Q: What does GGA-PBEsol give for CaPdCuP2 [I-4m2] (remark: without LO-TO splitting)?
A: The maximum zone-center phonon frequency (no LO-TO splitting) is 442 1/cm.

Task: estimate the HSE result for gamma-Sr2GeSe4 (biaxially strained by -2.25% in the (001) plane, cell otherwise fixed).
Answer: calculated direct gap Eg,dir 2.629 eV
In the lab, unstrained Sr2GeSe4 (Ama2) shows a band gap of 2.0 eV (optical).

Task: estimate the HSE result for Rb4SnPbAs4 [I222].
Answer: density ρ 4.236 g/cm3, average nearest-neighbor distance ⟨dNN⟩ 3.018 Å, unit-cell edge length a 7.105 Å, cell length b 7.558 Å, c 14.12 Å and mean interatomic distance between tin and its 4 nearest neighbouring atoms 2.641 Å

Q: What does LDA give for Heusler Co2MnGa [Fm-3m] (uniaxially strained by +1.6% along [110])?
A: The D(E) averaged from about 0.2 eV below to about 0.2 eV above EF is 0.607 states/eV per atom, the mean carrier speed at the Fermi energy is 1.799 10⁵ m/s, the spin polarization around the Fermi energy is 74.78 % and the highest spin magnetic moment among all atomic sites is 2.591 μ_B.
When unstrained Co2MnGa (L21, Fm-3m) is measured, the ordered moment is 3 μB (for Mn).

Q: What does GGA-PBEsol give for Sc2Au3In2 [R-3m]?
A: The elastic constant C33 is 112.3 GPa, the elastic constant C44 is 12.44 GPa, the ν (Hill average) is 0.419, the polycrystalline longitudinal sound velocity is 3.299 km s⁻¹, the transverse sound velocity vt of the polycrystalline aggregate is 1.232 km s⁻¹ and the Debye temperature ΘD from the average sound velocity is 151.6 K.

Task: estimate the LDA result for BeCu2SnSe2S2 [C2].
Answer: hole effective mass mh* harmonically averaged over directions 0.185 m_0 and mixing energy relative to BeCu2SnSe4 and BeCu2SnS4 in the I-4 structure 7.110 meV atom⁻¹

Task: estimate the HSE result for La2Sc [Cmcm].
Answer: D(E) averaged from about 0.4 eV below to about 0.4 eV above EF 1.381 states/eV per atom

Q: What does GGA-PBEsol give for HfSnSe [P4/nmm]?
A: The Hill-averaged shear modulus GH is 55.89 GPa, the isotropic Young's modulus in the Voigt–Reuss–Hill (VRH) scheme is 143.1 GPa, the elastic constant C11 is 173.0 GPa, the elastic constant C12 is 87.86 GPa, the elastic constant C13 is 55.39 GPa and the elastic constant C33 is 234.6 GPa.

Task: estimate the GGA-PBEsol result for SrMgCu2Si2 [P-3m1].
Answer: bulk modulus B 77 GPa

Q: What does r²SCAN+SOC give for CsTlTiCl5Br [Imm2]?
A: The hole effective mass mh* harmonically averaged over directions is 1.417 m_0.

Q: What does r²SCAN give for ordered Sn0.5Ge0.25Si0.25 [R3m] (+1.5% biaxial strain parallel to (0001))?
A: The elastic strain energy is 4.898 meV atom⁻¹ and the average of the two in-plane principal stresses (tension taken as positive) is 1.930 GPa.

Task: estimate the GGA-PBEsol result for LaSeO3F [P-1] (uniaxially strained by -3% along [001]).
Answer: atomic volume 18.4 Å3/atom

Task: estimate the r²SCAN result for ScIn2N3 [P-3m1].
Answer: calculated direct gap Eg,dir 1.624 eV

Task: estimate the r²SCAN result for Ca3AlGa2Si2NbO14 [C2] (uniaxial strain ∥ [100]: +1%, transverse dimensions constant).
Answer: static εr 20.5

Q: What does MACE-MPA-0+D3(BJ) (machine-learned potential) give for Zr3S2Se4 [P3m1]?
A: The elastic constant C44 is 8.58 GPa and the ν (Hill average) is 0.233.

Q: What does GGA-PBEsol give for Ti2CoGe [F-43m]?
A: The bulk modulus B is 160 GPa.